Calculated properties

At the PBEsol level, Mg2Cd4STe5 (P3m1, trigonal) (remark: without LO-TO splitting) shows a highest phonon wavenumber at q = 0 (without LO–TO splitting) of 289 1/cm.
At the LDA level, rhodium monoboride (I41md, tetragonal) shows a mean density of states in a window of roughly ±0.2 eV centred on E_F of 0.349 states/eV per atom and a mean magnitude of the group velocity on the Fermi surface of 3.131 10⁵ m/s.
At the r2SCAN level, Mg3Cd2ZnSe6 (P-4m2) (remark: without LO-TO splitting) shows a highest phonon wavenumber at q = 0 (without LO–TO splitting) of 329 1/cm.
According to LDA, A15 GaMo3 (Pm-3n, cubic) has a formation enthalpy of -0.21 eV per atom. As measured, it has a formation enthalpy of -66.4 kJ/mol (powder, high-temperature direct synthesis calorimetry).
At the PET-OMAD-S (machine-learned potential) level, V2MgS4O2 (Cm, monoclinic) shows a cell volume per atom of 18.8 Å3/atom.
At the LDA level, SnHfO4 (I41/amd, tetragonal) (remark: doubtful: it includes the strain energy of another functional's geometry) shows a formation enthalpy of -2.75 eV per atom.
According to PBEsol, BiMgRb (P4/nmm, tetragonal) ((110) biaxial strain, ε = -0.75%) has a calculated minimum vertical band gap of 0.456 eV.
According to HSEsol+SOC, Ru2SiGe3 (P3m1, trigonal) has a mean density of states in a window of roughly ±0.2 eV centred on E_F of 0.352 states/eV per atom.
According to HSE06, zinc silicate (Cmc21, orthorhombic) has a ρ of 5.898 g cm⁻³, a nearest-neighbor distance averaged over all atoms of 1.848 Å, a unit-cell edge length a of 2.756 Å, a length of lattice vector b of 9.576 Å, a unit-cell parameter c of 9.510 Å and an average nearest-neighbor distance around Zn (CN = 4) of 2.066 Å. When Zn2SiO4 (willemite, R-3) is measured, the density is 4 g/cm³ (specific gravity).
According to PBEsol, Hg5CdS4Te2 (P3m1, trigonal) (+3% strain along the [11-20] axis, no transverse cell relaxation) has a total energy per atom referenced to zero strain of 5.446 meV atom⁻¹ and a σ (uniaxial, tension positive) of 2.016 GPa.
According to N12, PtSrGe2Si (I4mm, tetragonal) has a mean density of states in a window of roughly ±0.2 eV centred on E_F of 0.325 states/eV per atom.
At the PBEsol level, Mg4Sn3GeP8 (P1) shows a cell volume per atom of 24.1 Å3/atom.
At the HSE06 level, In2ScLu (P4/mmm, tetragonal) shows a mean density of states in a window of roughly ±0.4 eV centred on E_F of 0.617 states/eV per atom, a highest Γ-point phonon frequency of the simulation cell of 211.5 1/cm and an energy relative to the composition-weighted average of ScIn and LuIn in their P4/mmm forms of 11.51 meV atom⁻¹.
According to r²SCAN+D3(BJ), chalcopyrite lithium indium telluride (I-42d, tetragonal) ((110) biaxial strain, ε = +2.4%) (remark: without LO-TO splitting) has a highest phonon wavenumber at q = 0 (without LO–TO splitting) of 317 1/cm.
According to HSE06, CaBaTe2 (R3m, rhombohedral) has a calculated energy gap of 2.32 eV.
At the HSE06 level, BiSrBaSbO6 (Cm, monoclinic) (remark: doubtful: the cell and its end members may not have kept one structure) shows an energy relative to the composition-weighted average of Ba2BiSbO6 and Sr2BiSbO6 in their C2/m forms of 7.754 meV atom⁻¹.
At the r2SCAN level, Rb3KSeTe (R3m, rhombohedral) shows a cell volume per atom of 46.4 Å3/atom.
According to r2SCAN, NaLi3Cl3Br (Pm-3m) has a formation enthalpy of -1.99 eV per atom.
According to SevenNet-0 (machine-learned potential), ZrPbK2Te4 (P2/m, monoclinic) has a cell volume per atom of 36.2 Å3/atom.
At the PET-OMat-S (machine-learned potential) level, Sn5GeSi3C (Cm) (-1.5% biaxial strain in the (001) plane) shows a total energy per atom referenced to zero strain of 3.607 meV atom⁻¹ and a mean in-plane stress σ_∥ (positive = tensile) of -1.576 GPa.
According to r2SCAN, CaSrTe2 (R-3m, rhombohedral) (remark: without LO-TO splitting) has a highest phonon wavenumber at q = 0 (without LO–TO splitting) of 195 1/cm.
At the r2SCAN level, AgMgCsS2 (Cmme, orthorhombic) ((010) biaxial strain, ε = -3%) shows a cell volume per atom of 26.6 Å3/atom.
At the PBEsol level, ZnK2MgF6 (Fm-3m, cubic) (remark: without LO-TO splitting) shows a highest phonon wavenumber at q = 0 (without LO–TO splitting) of 513 1/cm.
According to PET-OMAD-S (machine-learned potential), NbVInC (P-3m1) has a formation enthalpy of -0.46 eV per atom.
According to MACE-MPA-0 (machine-learned potential), InCuTi (P63/mmc, hexagonal) has a formation enthalpy of -0.09 eV per atom.
According to r2SCAN, Zr3BN (R32, rhombohedral) has a bulk resistivity at room temperature of 122.4 μΩ cm.
According to BEEF-vdW, Ge3Se2Te (P21/m, monoclinic) (remark: doubtful) has an average electron effective mass of 0.24 m_e.
At the HSE06 level, GaCuPdHf (F-43m, cubic) shows a calculated energy gap of 0.00 eV.
At the PBEsol level, Pd5ZrAs (P4/mmm, tetragonal) shows a lowest zone-centre optic mode frequency (negative when imaginary) of 105.6 1/cm, a ρ_ph(300 K) in the ab plane of 28.81 μΩ cm, a phonon-limited electrical resistivity ρ_c at room temperature of 27.71 μΩ cm, an electron-phonon coupling parameter of 0.201 and an electron mean free path λ (300 K) of 10.92 nm.
According to r²SCAN+D3(BJ), Ca2Ba2O2SeTe (P3m1, trigonal) has a lowest zone-centre optic mode frequency (negative when imaginary) of 50.05 1/cm, an average high-frequency dielectric constant of 4.088, a directionally averaged long-wavelength refractive index of 2.022 and a birefringence (n_e − n_o) of -0.020.
According to r2SCAN, L12 SnPt3 ((111) biaxial strain, ε = +0.5%) has a mean density of states in a window of roughly ±0.2 eV centred on E_F of 0.293 states/eV per atom, a mean magnitude of the group velocity on the Fermi surface of 3.181 10⁵ m/s, a total energy per atom referenced to zero strain of 0.811 meV atom⁻¹ and a mean in-plane stress σ_∥ (positive = tensile) of 1.551 GPa.
At the r²SCAN+rVV10 level, Ni3CoF4Br4 (Cm, monoclinic) (remark: not the ground state) shows an average nearest-neighbor distance around Co (CN = 3) of 2.072 Å and an average nearest-neighbor distance around Ni (CN = 3) of 2.061 Å.